We ran r²SCAN on HgCd₅S₄Se₂ (space group No. 156) and found that its a is 4.227 Å and its c is 20.65 Å. When Fe11Si (space group C2/m) is calculated with r²SCAN, the a is 4.029 Å, the b lattice parameter is 12.11 Å and the c is 5.695 Å. We ran r²SCAN on wurtzite InSb and found that its a is 4.624 Å and its c is 7.612 Å. As measured, InSb (P63mc) has a = 4.571, c = 7.522 Å (nanostructure, X-ray diffraction). When Ga₄NP₃ (space group No. 156) is calculated with r²SCAN, the a is 3.696 Å and the c is 12.15 Å. We ran r2SCAN+D3(BJ) on Y replacing Ta in Sn₃TaSSe₇ (space group No. 156) (1 in 4) and found that its a is 3.764 Å, its c is 24.68 Å, its mean dopant–neighbour distance over the 6 closest atoms is 2.795 Å and its change in cell volume per atom is 1.825 %. When vanadium replacing Ga (site 2 of 2) in gamma-GaSe (25% V) is calculated with r2SCAN+rVV10, the a is 3.793 Å, the c is 23.84 Å, the mean dopant–neighbour distance over the 4 closest atoms is 2.457 Å and the change in cell volume per atom is 0.903 %. When Ni replacing Ta in M-type TaLuO₄ (space group No. 15) (1 in 4) is calculated with HSE, the a is 6.742 Å, the b lattice parameter is 10.78 Å, the c is 4.949 Å, the mean dopant–neighbour distance over the 4 closest atoms is 1.846 Å and the change in cell volume per atom is -2.106 %. We ran HSE06+D3 on SnPt₃S₈ (tin platinum sulfide) (space group No. 10) and found that its a is 5.524 Å, its b lattice parameter is 3.557 Å, its c is 12.27 Å, its density is 6.614 g/cm3, its average nearest-neighbor distance is 2.384 Å and its conventional-cell β is 90.31 deg. When Sr replacing K in a sheet of OsKOBr₄ (1 in 4) is calculated with r²SCAN, the a is 3.696 Å, the b lattice parameter is 7.607 Å, the thickness between the outermost atoms is 3.615 Å, the mean dopant–neighbour distance over the 16 closest atoms is 3.598 Å and the change in the in-plane area per atom is -2.133 %. We ran r²SCAN on As replacing Te (next to 1 Ag, 1 Cu and 2 In) in Ag₃CuIn₄Te₈ (silver copper indium telluride) (space group No. 81) (1 in 16) and found that its a is 6.370 Å, its c is 12.85 Å, its mean dopant–neighbour distance over the 4 closest atoms is 2.538 Å and its change in cell volume per atom is -1.631 %. When Ge substituting for Ga in Ba2InGaO5 (space group Ima2) (1 in 4) is calculated with GGA-PBEsol, the a is 15.74 Å, the b lattice parameter is 6.136 Å, the c is 5.912 Å, the mean dopant–neighbour distance over the 4 closest atoms is 1.785 Å and the change in cell volume per atom is 2.190 %. When a slab cut parallel to the (0001) plane of Pt-In compound Pt₂In₃ (about 11 Å thick) is calculated with GGA-PBEsol, the a is 4.543 Å, the average nearest-neighbor distance is 2.748 Å and the thickness between the outermost atoms is 9.410 Å. We ran HSE on W substituting for Sn in Sr2SnO4 (space group P42/ncm) (1 in 4) and found that its a is 5.761 Å, its c is 12.43 Å, its mean dopant–neighbour distance over the 6 closest atoms is 2.034 Å and its change in cell volume per atom is -0.618 %. We ran r²SCAN on Hf replacing Sc in L21 GaCu₂Sc (1 in 8) and found that its a is 6.132 Å, its mean dopant–neighbour distance over the 8 closest atoms is 2.658 Å and its change in cell volume per atom is 0.034 %. When As substituting for Se (site 2 of 2) in Zn6SSe2Te3 (space group P3m1) (16.7% As) is calculated with r²SCAN, the a is 4.121 Å, the c is 20.35 Å, the mean dopant–neighbour distance over the 4 closest atoms is 2.397 Å and the change in cell volume per atom is -0.452 %. When Ni replacing Ag in chalcopyrite AlAgSe₂ (space group No. 122) (1 in 8) is calculated with r²SCAN, the a is 5.954 Å, the c is 10.89 Å, the mean dopant–neighbour distance over the 4 closest atoms is 2.460 Å and the change in cell volume per atom is -1.790 %. When AuTe2Br (space group P1) is calculated with rVV10, the a is 4.087 Å, the b lattice parameter is 4.864 Å, the c is 6.894 Å, the density is 7.076 g/cm3, the average nearest-neighbor distance is 2.814 Å and the nearest-neighbor distance averaged over Br atoms is 3.023 Å. We ran r²SCAN on Sn replacing Cr in Tl₂Cr₂PbO₈ (thallium chromium lead oxide) (space group No. 166) (1 in 4) and found that its a is 5.998 Å, its c is 20.34 Å, its mean dopant–neighbour distance over the 4 closest atoms is 1.950 Å and its change in cell volume per atom is 1.978 %. We ran r²SCAN on the Ca-Pd-Ag compound Ca₃Pd₇Ag₂ (space group No. 12) and found that its a is 9.383 Å, its b lattice parameter is 5.417 Å and its c is 9.419 Å. We ran r2SCAN+D3(BJ) on vanadium replacing Hf (site 1 of 2) in TiHfS₃Se (space group No. 2) (1 in 4) and found that its a is 3.515 Å, its b lattice parameter is 6.085 Å, its c is 12.23 Å, its mean dopant–neighbour distance over the 6 closest atoms is 2.421 Å and its change in cell volume per atom is -3.014 %. When Mn replacing Fe in Sc-Fe-Ga compound ScFe₄Ga (space group No. 216) (1 in 16) is calculated with r²SCAN, the a is 6.942 Å, the mean dopant–neighbour distance over the 6 closest atoms is 2.505 Å and the change in cell volume per atom is 0.908 %. When Ru2Pt5AgAl7 (space group Cm) is calculated with r²SCAN, the a is 6.935 Å, the b lattice parameter is 4.016 Å and the c is 18.74 Å. When Y5Pd4In (space group P4/mmm) is calculated with r²SCAN, the a is 3.529 Å, the c is 18.00 Å, the density is 7.298 g/cm3, the average nearest-neighbor distance is 3.050 Å and the minimum interatomic distance is 3.016 Å. We ran r2SCAN+rVV10 on InSiTe3 (space group P-31m) and found that its a is 7.085 Å and its c is 7.217 Å. When Ge substituting for W in W2B (space group I4/mcm) (1 in 16) is calculated with r²SCAN, the a is 5.575 Å, the c is 4.717 Å, the mean dopant–neighbour distance over the 15 closest atoms is 2.775 Å and the change in cell volume per atom is -0.383 %. When Ag replacing Ti (site 5 of 5) in Zr₃Ti₅Si₈ (zirconium titanium silicide) (space group No. 6) (20% Ag) is calculated with r²SCAN, the a is 6.794 Å, the b lattice parameter is 3.699 Å, the c is 10.33 Å, the mean dopant–neighbour distance over the 7 closest atoms is 2.752 Å and the change in cell volume per atom is 2.090 %. When SrCaCu₂P₂ (strontium calcium copper phosphide) (space group No. 164) is calculated with r²SCAN, the a is 4.058 Å, the c is 8.191 Å, the density is 4.502 g/cm3, the average nearest-neighbor distance is 2.597 Å and the Ca–neighbour distance averaged over the 12 closest atoms is 3.043 Å. We ran r²SCAN on Mg replacing Cu in SnHgCu₂S₂Te₂ (space group No. 5) (1 in 8) and found that its a is 13.13 Å, its b lattice parameter is 5.949 Å, its c is 5.975 Å, its mean dopant–neighbour distance over the 2 closest atoms is 2.450 Å and its change in cell volume per atom is 2.517 %. When the Sc-Cd compound Sc₂Cd (space group No. 69) is calculated with r²SCAN, the a is 4.565 Å, the b lattice parameter is 4.566 Å, the c is 13.23 Å, the density is 4.873 g/cm3, the average nearest-neighbor distance is 3.112 Å and the Cd–neighbour distance averaged over the 12 closest atoms is 3.151 Å. When Se replacing S (site 1 of 4) in TaSn₃S₈ (tantalum tin sulfide) (space group No. 10) (1 in 16) is calculated with r2SCAN+D3(BJ), the a is 6.421 Å, the b lattice parameter is 3.619 Å, the c is 11.76 Å, the mean dopant–neighbour distance over the 3 closest atoms is 2.673 Å and the change in cell volume per atom is 1.151 %. When Ba₂Rb₂AsSb (space group No. 99) is calculated with HSE, the a is 5.840 Å, the c is 8.438 Å, the density is 3.705 g/cm3, the average nearest-neighbor distance is 3.387 Å and the nearest-neighbor distance averaged over Rb atoms is 3.494 Å. When Al replacing B in AgBC₄N₄ (space group No. 215) (1 in 4) is calculated with r²SCAN, the a is 5.847 Å, the mean dopant–neighbour distance over the 4 closest atoms is 1.956 Å and the change in cell volume per atom is 5.468 %.